revPBE gives monoclinic manganese tetraboride (MnB₄) (P2₁/c, No. 14) a lattice parameter a of 5.460 Å, a lattice parameter b of 5.372 Å, a lattice parameter c of 5.493 Å and a lattice parameter β of 114.77 degrees. Experimentally, it has a = 5.896, b = 5.367, c = 5.503 Å (monoclinic, P2_1/c setting, powder XRD, on the paper's own axes).
MS2 gives chalcopyrite copper indium disulfide (I4̄2d, No. 122) (remark: without LO-TO splitting) a highest phonon wavenumber at q = 0 (without LO–TO splitting) of 318 1/cm. Experiment gives it a highest zone-centre phonon of 328 cm⁻¹ (infrared spectroscopy).
rev-vdW-DF2 predicts that B2 CuZn has a lattice parameter a of 2.944 Å. Experiment gives CuZn (Pm-3m) a = 2.94 Å (β-brass, CsCl type, 298 K).
r²SCAN+D3 gives monoclinic CuCd(SeO₃)₂ (P2₁/c, No. 14) (remark: in its own antiferromagnetic order) a net magnetic moment μ of 0.00 μB/atom.
B3LYP gives wittichenite (BiCu₃S₃) a theoretical band-gap energy of 2.25 eV. Experimentally, BiCu3S3 (P212121) has a band gap of 1.2 eV (wittichenite).
PBE gives SbSBr (Pnma) (remark: it relaxed far from the starting structure) a ΔE_f of -0.45 eV atom⁻¹.
mBJ predicts that rock-salt TmAs (Fm-3m) (on the r2SCAN structure) (remark: 4f levels left out) has a theoretical band-gap energy of 0.00 eV.
revPBE gives orthorhombic indium monoiodide (InI) (Cmcm, No. 63) (remark: it relaxed far from the starting structure) a ΔE_f of -0.50 eV atom⁻¹. In the lab, it shows a formation enthalpy of -116 kJ/mol (298 K).
LAK predicts that goslarite (ZnSO₄·7H₂O) has a bulk modulus B of 29 GPa.
RPBE predicts that beta-magnesium molybdate has a theoretical band-gap energy of 3.74 eV. As measured, it has an optical gap of 4.97 eV (the energy at which the edge's Urbach tails converge, from 100 to 500 K, by optical absorption, on a single crystal).
MS2 gives alpha-quartz germanium oxide (P3₁21, No. 152) a theoretical band-gap energy of 3.82 eV. Measurements on it find a band gap of 6.6 eV (hexagonal, quartz type).
r²SCAN+rVV10 predicts that rock-salt NbC (Fm-3m) (remark: the same as without the splitting, since it is a metal in r²SCAN+rVV10) has a highest vibrational frequency at Γ including longitudinal-transverse optical splitting of 519 1/cm.